Task: estimate the PET-MAD-S 1.6 (machine-learned potential) result for Zr4ZnAg3In4 in Imm2.
Answer: formation energy -0.3 eV/atom

Task: estimate the PET-OMat-S (machine-learned potential) result for bismuth arsenate (BiAsO4) in Pbcn, no. 60.
Answer: volume 14 Å³/atom
As measured, BiAsO4 (P21/c) has a volume of 13.35 Å³/atom (diffraction).

Task: estimate the r²SCAN result for Ca1 Ga3 Ir1 in I4mm, no. 107.
Answer: phonon-limited resistivity at 300 K 26 μΩ cm

Task: estimate the r²SCAN result for Ba2 Ca1 O3 S3 Zn3 in R3, no. 146 (under biaxial strain of -4.5% in the (0001) plane).
Answer: lowest optical phonon at the zone centre (negative if imaginary) 58.95 cm⁻¹, mean electronic relative permittivity 4.629, long-wavelength refractive index (mean over directions) 2.151 and birefringence (extraordinary less ordinary index) -0.154

Q: What does PBEsol give for B3 K1 S5 in P1, no. 1 (+2.4% [010] uniaxial strain)?
A: The energy relative to the unstrained cell is 4.386 meV/atom and the uniaxial stress, positive in tension is 2.881 GPa.

Q: What does HSE06+D3(BJ) give for Pd5SnSe2 in I4/mmm (+3% biaxial strain in the (001) plane, other dimensions held) (remark: doubtful)?
A: The energy relative to the unstrained cell is 19.35 meV/atom.

Q: What does SevenNet-0 (machine-learned potential) give for P2 Sc1 Zr1 in P4/mmm, no. 123?
A: The formation energy is -1.5 eV/atom.

Task: estimate the evGW0@r2SCAN result for Ge1 O4 Sr3 in Amm2, no. 38.
Answer: calculated band gap 3.6 eV

Q: What does PET-MAD-S 1.6 (machine-learned potential) give for Ga2 Pd1 Pt1 Ti2 in P-6m2, no. 187 (remark: without LO-TO splitting)?
A: The highest zone-center phonon frequency is 296 cm-1.

Q: What does r2SCAN+D3(BJ) give for S1 Sb2 Se1 Te1 in P21/m, no. 11?
A: The volume is 29 Å³/atom.

Task: estimate the HSE06 result for C1 O1 Ti2 in I41/amd, no. 141.
Answer: elastic constant C33 377.0 GPa, elastic constant C44 158.3 GPa, Poisson's ratio (Hill average) 0.209, longitudinal speed of sound in a polycrystal 9.569 km/s, transverse speed of sound in a polycrystal 5.804 km/s and elastic Debye temperature 891.4 K

Task: estimate the r²SCAN result for Al3GaS2Se4 in Cm.
Answer: volume 27 Å³/atom

Q: What does r²SCAN give for Al1 Co2 Si2 in P-3m1, no. 164 (under biaxial strain of +1% in the (0001) plane)?
A: The lowest optical phonon at the zone centre (negative if imaginary) is 213.0 cm⁻¹.

Q: What does HSE06 give for C4 Ca1 Y1 in Cmmm, no. 65?
A: The volume is 15 Å³/atom.

Q: What does HSE06 give for Ba1 Bi1 O6 Sb1 Sr1 in Cm, no. 8?
A: The highest zone-centre vibration of the computed cell is 695.4 cm⁻¹.

Task: estimate the GFN1-xTB (tight binding) result for In3Ga2AlN6 in P3m1.
Answer: elastic constant C44 29.10 GPa, Poisson's ratio (Hill average) 0.319, Vickers hardness (empirical estimate) 5.389 GPa, longitudinal speed of sound in a polycrystal 4.940 km/s, transverse speed of sound in a polycrystal 2.548 km/s and elastic Debye temperature 344.6 K

Task: estimate the PBEsol result for Br6 Ra2 Sr1 in P-62m, no. 189 (remark: without LO-TO splitting).
Answer: highest zone-center phonon frequency 141 cm-1

Task: estimate the WC result for C1 N1 O2 Y4 in I4/mmm, no. 139 (with the lattice vectors of Sc4CNO2).
Answer: calculated band gap 0.0 eV

Q: What does PBEsol give for ordered In0.4Ga0.6Sb in I-4m2, no. 119?
A: The bulk modulus is 47 GPa.

Task: estimate the r²SCAN result for Al2 B1 Ga1 N4 in I-4, no. 82 (under biaxial strain of -2% in the (001) plane).
Answer: energy relative to the unstrained cell 9.276 meV/atom and mean in-plane stress, positive in tension -7.917 GPa

Q: What does SCAN+rVV10 give for Ag10 In1 Sn1 in C2/m, no. 12?
A: The formation energy is 0.0 eV/atom.

Task: estimate the PBEsol result for Br6 Cs1 Li1 Te1 in P312, no. 149.
Answer: bulk modulus 11 GPa

Task: estimate the rVV10 result for Hf2 Nb1 Se6 in R-3, no. 148.
Answer: density of states within about 0.4 eV of the Fermi level 0.491 states/eV per atom

Q: What does PET-OMAD-S+D3(BJ) (machine-learned potential) give for GaAl4Sb5 in I-4m2 (remark: without LO-TO splitting)?
A: The highest zone-center phonon frequency is 350 cm-1.

Q: What does r²SCAN give for O5 Ru1 W1 in Amm2, no. 38?
A: The volume is 13 Å³/atom.

Task: estimate the r2SCAN+D3(BJ) result for S2 Se4 Sn3 in P3m1, no. 156 (-0.5% [0001] uniaxial strain).
Answer: mean transverse strain 0.034 %

Task: estimate the r²SCAN result for Ag4 Au4 S3 Se1 in Cm, no. 8.
Answer: volume 23 Å³/atom

Task: estimate the OFR2 result for BaSrAgAuO4 in P-1.
Answer: formation energy -1.6 eV/atom

Task: estimate the HSE12s result for Mn2AlPb in I4mm.
Answer: calculated band gap 0.0 eV

Task: estimate the HSE06 result for ordered MgSe0.4Te0.6 in I-4m2, no. 119.
Answer: calculated band gap 3.0 eV

Task: estimate the HSE06 result for Au2 K1 P2 in I4/mmm, no. 139 (with the lattice vectors of KRh2P2).
Answer: density of states within about 0.2 eV of the Fermi level 0.463 states/eV per atom

Task: estimate the SevenNet-0 (machine-learned potential) result for Cu1 Hg2 In1 Se4 in I-4, no. 82 (biaxially strained by +1% in the (001) plane, cell otherwise fixed) (remark: without LO-TO splitting).
Answer: highest zone-center phonon frequency 183 cm-1